Cd3ZnS4 [Cm]; PET-MAD-S 1.6 (machine-learned potential); ΔH_f -0.9 eV atom⁻¹
WInO₃ [Pm3̄m, #221], starting from the Pm-3m structure; LAK (remark: doubtful: it includes the strain energy of another functional's geometry); ΔH_f -1.7 eV atom⁻¹
Ga₂MgP₂ [R3̄m, #166]; PBE; ΔH_f -0.4 eV atom⁻¹
Ti₃TaSi₂Ge₂ [Pmmm, #47]; AM05 (remark: doubtful: it includes the strain energy of another functional's geometry); ΔH_f -0.5 eV atom⁻¹
ordered In₀.₅GaAl₀.₅O₃ [Cm, #8]; MACE-MPA-0 (machine-learned potential); ΔH_f -2.2 eV atom⁻¹
ordered Hf₀.₅Zr₀.₅O₂ [C2/m, #12]; PBEsol; ΔH_f -3.6 eV atom⁻¹
Ho3Fe2Si3 [Cmcm]; PBE; ΔH_f -0.7 eV atom⁻¹
B2 RuTi [Pm3̄m, #221]; PBEsol; ΔH_f -0.8 eV atom⁻¹ [expt.: formation enthalpy -154 kJ/mol (by calorimetry)]
SnZn₄Se₄Te [R3m, #160]; MACE-MPA-0 (machine-learned potential) (remark: doubtful: it includes the strain energy of another functional's geometry); ΔH_f -0.4 eV atom⁻¹
PbZnLa₆C₂ [P4/mmm, #123]; SevenNet-l3i5 (machine-learned potential); ΔH_f -0.3 eV atom⁻¹
TaReS2Te2 [P-6m2]; r2SCAN+D3(BJ) (remark: doubtful: it includes the strain energy of another functional's geometry); ΔH_f -0.3 eV atom⁻¹
TaPb₂LaO₆ [C2/m, #12]; PBE (remark: doubtful: it includes the strain energy of another functional's geometry); ΔH_f -2.3 eV atom⁻¹